Computed values

Calculations on WMoS2Se2 [P-6m2] (-1.5% biaxial strain in the (0001) plane) with HSE06@PBE yield a theoretical band gap of 1.3 eV. Experimentally, WMoS2Se2 (alloy, P63/mmc) has an optical gap of 1.74 eV (nanostructure, UV-Vis absorbance).

Calculations on MoSSe [P-6m2] (+6.75% shear strain between [11-20] and [1-100]) with PBE+rVV10L (remark: doubtful) yield a hole mass (harmonic mean over directions) of 0.897 m_e.

Calculations on a freestanding sheet of Nb2Te3Se with PBE yield a density of states within about 0.2 eV of the Fermi level of 0.767 states/eV per atom.

Calculations on c-zirconia with PBEsol yield an energy relative to the P21/c structure of 48.62 meV/atom.

With Buckingham (force field), we obtain for TiO2 (titanium dioxide) [Fd-3m] (ε_biax = +2.25% in the (001) plane) an energy relative to the unstrained cell of 2.240 meV/atom and a mean in-plane stress, positive in tension of 0.633 GPa.

With PBE, we obtain for Cu2NiCo3 [Cm] (uniaxial strain ε = -1% along [010]) a longest distance from Co to its first shell of neighbours of 2.586 Å and a mean transverse strain of 0.315 %.

Calculations on rutile tin dioxide (+2% biaxial strain parallel to (001), zero out-of-plane strain) with GLLB-SC yield a hole mass (harmonic mean over directions) of 1.861 m_e.

Calculations on 3C-silicon carbide with PBE0 yield a theoretical band gap of 3.1 eV. Experimentally, it has a band gap of 2.2 eV (3C, 298 K).